DFT results

CoPd in Pm-3m, on the lattice of CoFe by r2SCAN+rVV10 → elastic constant C44 194.4 GPa, max. atomic spin moment m_s 2.064 μB, Poisson's ratio ν_H in the Hill approximation 0.397 [lab value: unstrained CoPd (alloy, Fm-3m): ordered moment = 2 μB (for Co, neutron diffuse scattering)]
θ-Ni2Si in P63/mmc by DFT-r2SCAN (remark: doubtful: it includes the strain energy of another functional's geometry) → formation enthalpy -0.48 eV atom⁻¹ [lab value: Ni2Si (Pnma): formation enthalpy = -132 kJ/mol]
Be4I5Br3 in P1, at 1.5 GPa by r2SCAN+rVV10 → conduction-band effective mass 0.47 mₑ
orthorhombic ZnHgPI in Pmm2, -1% equibiaxial strain in (001) by DFT (LDA) → conduction-band effective mass 0.15 mₑ
trigonal Ru₂HfN₃ in P3̄m1 by DFT-PBEsol → mean density of states in a window of roughly ±0.2 eV centred on E_F 0.607 states/eV per atom
SrAl2TiO6 in R32, at 3 GPa by DFT-PBEsol → volume per atom 9.9 Å³ per atom
rock-salt barium sulphide by DFT-PBEsol → static ε_r 14.4 [lab value: static permittivity = 11.3]
tantalum diselenide (TaSe₂), 2D sheet, strained -2% along both in-plane axes by DFT-r2SCAN → mean density of states in a window of roughly ±0.2 eV centred on E_F 0.761 states/eV per atom, strain energy 13.14 meV per atom, average in-plane stress σ_2D (+ tensile, − compressive) -3.098 N/m
monoclinic Pb₃CdTeSe₃ in Cm by HSEsol (remark: doubtful: the gap is so narrow that the bands may be crossed or inverted) → theoretical bandgap energy 0.12 eV
rock-salt ZnS in Fm-3m by DFT-PBE → volume per atom 16.6 Å³ per atom [lab value: ZnS (P63mc): volume = 19.81 Å³/atom (diffraction)]
GeSi7 in Amm2 by DFT-r2SCAN → calculated density 2.739 g/cc, mean nearest-neighbour distance 2.359 Å, a 3.865 Å, lattice constant b 7.729 Å, unit-cell edge length c 10.93 Å, average nearest-neighbor distance at the 4-coordinate Ge site 2.388 Å
monoclinic ordered WS₁.₂₅Se₀.₇₅ in Pm, +1% equibiaxial strain in (001) by GFN1-xTB (tight binding) (remark: doubtful: it relaxed to a cell whose proportions differ from the given one's by over 8%) → directionally averaged hole effective mass (harmonic mean) 0.658 mₑ, strain energy 2.418 meV per atom, direction-averaged in-plane stress σ_ip (positive for tension) 2.147 GPa
SiGe in P-6m2, +1.6% uniaxial strain along [11-20], other dimensions held by GFN1-xTB (tight binding) → strain energy 2.455 meV per atom, applied uniaxial stress (σ > 0 for tension) 2.089 GPa
rhombohedral HfTiCN in R3m, -1.5% uniaxial strain parallel to [0001] by DFT-PBE → mean density of states in a window of roughly ±0.2 eV centred on E_F 0.303 states/eV per atom, average Fermi velocity 6.469 10⁵ m/s, strain energy 3.305 meV per atom, applied uniaxial stress (σ > 0 for tension) -6.498 GPa
tetragonal Ti₂TaBa₃O₉ in P4/mmm by DFT (LDA) (remark: doubtful: it includes the strain energy of another functional's geometry) → formation enthalpy -3.44 eV atom⁻¹
simple cubic tin by PET-OMat-S (machine-learned potential) → VRH shear modulus G 15.08 GPa, Young's modulus (Voigt–Reuss–Hill average) 40.84 GPa, elastic constant C11 120.2 GPa, elastic constant C12 9.91 GPa, elastic constant C44 3.69 GPa, Poisson's ratio ν_H in the Hill approximation 0.354 [lab value: Sn (I41/amd): shear modulus = 20.8 GPa, Poisson's ratio = 0.33 (293 K, annealed); Sn (β, I41/amd): Young's modulus = 54 GPa]
η2-CuAl, relaxed from P1̄ by MACE-MPA-0 (machine-learned potential) → volume per atom 14.0 Å³ per atom [lab value: volume = 14.03 Å³/atom (diffraction)]
trigonal GaInCu₂O₄ in P3̄m1, +2.4% equibiaxial strain in (0001) by MACE-MPA-0+D3(BJ) (machine-learned potential) → volume per atom 13.1 Å³ per atom
monoclinic PdCo₃Si₈ in C2/m by DFT (LDA) → mean density of states in a window of roughly ±0.4 eV centred on E_F 0.287 states/eV per atom
orthorhombic Zr₃NbSi₄ in Pmmm by DFT-PBEsol → mean density of states in a window of roughly ±0.2 eV centred on E_F 0.518 states/eV per atom
Hf4S3Te3Se2, sheet, -1% biaxial strain in its plane by DFT-PBE → strain energy 2.308 meV per atom, average in-plane stress σ_2D (+ tensile, − compressive) -0.634 N/m
BiAlO3 in R3m, at 7.5 GPa by PBEsol+D3(BJ) → conduction-band effective mass 0.26 mₑ
tetragonal Nb₂CN in I4/mmm by DFT (LDA) (remark: doubtful: it includes the strain energy of another functional's geometry) → configurational energy (P4/nmm ordering taken as zero) -5.903 meV per atom
rhombohedral CeSrH₆ in R3̄m, +3.38% shear deformation between [0001] and [11̄00] by MACE-MPA-0 (machine-learned potential) → strain energy 1.692 meV per atom, shear stress 1.541 GPa
L21 MnCo₂Si by DFT-r2SCAN (remark: without LO-TO splitting) → highest optical phonon frequency at Γ 328 cm^-1
tetragonal ordered ZnSe₀.₂₅Te₀.₇₅ in I4̄2m by DFT-PBEsol → volume per atom 26.4 Å³ per atom
orthorhombic B₃P₂As in Cmc2₁ by DFT-PBEsol (remark: doubtful) → relative permittivity ε_r (electronic contribution, averaged over directions) 9.496, polarization-averaged long-wavelength refractive index 3.082
Ba3Zr2S4Te3 in I4mm by MACE-MPA-0 (machine-learned potential) → volume per atom 32.3 Å³ per atom
cubic silver metavanadate (AgVO₃) in Fd3̄m, same cell size and shape as AgTaO₃ by PW91 → directionally averaged hole effective mass (harmonic mean) 0.851 mₑ
tetragonal CuCoAl₂ in P4/mmm, +1.6% uniaxial strain parallel to [110] by DFT (LDA) → volume per atom 11.7 Å³ per atom
cubic Ru₂SrCaO₆ in Fm3̄m by DFT-PBEsol → magnetization M 0.33 μB per atom
tetragonal MnTl₂NaF₆ in I4/mmm by PBE+U → volume per atom 16.1 Å³ per atom